crystal, symmetry, functional, modulus of rigidity [GPa], Young's modulus E [GPa], measured
Ba1 Ge2 In2, "P-3m1, #164", r2SCAN+rVV10, 28, 70, -
Ba3 P14, "P2_1/c, #14", r2SCAN meta-GGA, 13, 33, -
C5 Nb1 Zr4, "I4/mmm, #139", r2SCAN meta-GGA, 185, 444, -
As2 Ba2 Sc1, "Ibam, #72", r2SCAN meta-GGA, 17, 44, -
Sc2OsIr, Fm-3m, r2SCAN meta-GGA, 86, 222, -
BeZnSi2As4, I-4, r2SCAN meta-GGA, 56, 135, -
Cu1 F4 Sr1, "I4/mcm, #140", r2SCAN meta-GGA, 28, 74, -
Ni7Cu2, I4/mmm, r2SCAN meta-GGA, 94, 246, -
LaNi3Ge2, P63/mmc, r2SCAN meta-GGA, 39, 107, -
olivine-type NaTmGeO4, -, r2SCAN meta-GGA, 54, 137, -
InSb-IV, Cmcm, r2SCAN+rVV10, 21, 55, "InSb (F-43m): shear modulus 22.1 GPa (isotropic average of measured elastic constants); InSb (zincblende, F-43m): Young's modulus 61.9 GPa (isotropic polycrystal average)"
F6 Li2 Mn1 Zn1, "R3, #146", r2SCAN meta-GGA, 34, 89, -
tetragonal rutile tin dioxide, -, r2SCAN+rVV10, 98, 256, "shear modulus 98 GPa (polycrystal, ultrasonic), Young's modulus 236 GPa (298 K)"
MnGa3, P42/mnm, r2SCAN meta-GGA, 58, 140, -
AgZn2GaSe2S2, Cm, r2SCAN+rVV10, 23, 63, -
Au3 Ca4 Sb1, "Im-3m, #229", r2SCAN+rVV10, 32, 81, -